compound  symmetry  expt.  theory  result
rhombohedral Be$_2$GeO$_4$  R$\bar{3}$, no. 148  refractive index = 1.72 (powder, at 589 nm, in the basal plane, grain immersion in white light)  r2SCAN shifted to the HSE06 gap  refractive index in the long-wavelength limit 1.69; electronic dielectric constant 2.85; refractive index at 589 nm 1.70; Δn (long-wavelength limit) 0.015; refractive-index anisotropy at 589 nm 0.015; Abbe no. 71
tetragonal BaNi$_6$P$_2$  P4/mmm, no. 123  -  r²SCAN  resistivity × MFP, worst axis 42.4 ×10⁻¹⁶ Ω m²; current spin polarization 54 %
Y2(CN2)NBr  Cmmm  -  HSE  calculated smallest direct gap 3.63 eV; bandgap calculated with spin–orbit coupling (SOC) 2.89 eV
orthorhombic CsLaZnSe$_3$  Cmcm, no. 63  -  r2SCAN+rVV10 shifted to the HSE06 gap  photon energy hν at the 1 per micron onset of direct absorption 3.25 eV; calculated excess of the optical onset over the energy gap 0.18 eV; photon energy hν at the 10 per micron onset of direct absorption 3.73 eV; direct optical absorption coefficient α at λ = 589 nm 0.00 per μm; ideal solar cell efficiency for a 0.5 μm thick absorber with direct absorption only 2.7 %
triclinic Mn$_5$Fe$_5$C$_4$  P1, no. 1  -  r²SCAN  d$_{NN}$(Fe–C) 1.98 Å; d$_{NN}$(Mn–C) 2.00 Å
orthorhombic Ca$_3$Cu$_{11}$  Immm, no. 71  -  r²SCAN  formation energy -0.05 eV atom⁻¹
tetragonal Ra$_2$Cu$_3$O$_4$Cl$_2$  I4/mmm, no. 139  -  r2SCAN+U  μ$_{0M}$ 0.051 T
Nb2WZn  P4/mmm  -  r²SCAN  ⟨q$_{Bader}$⟩(Nb) 0.72 e; ⟨q$_{Bader}$⟩(W) -0.75 e; ⟨q$_{Bader}$⟩(Zn) -0.69 e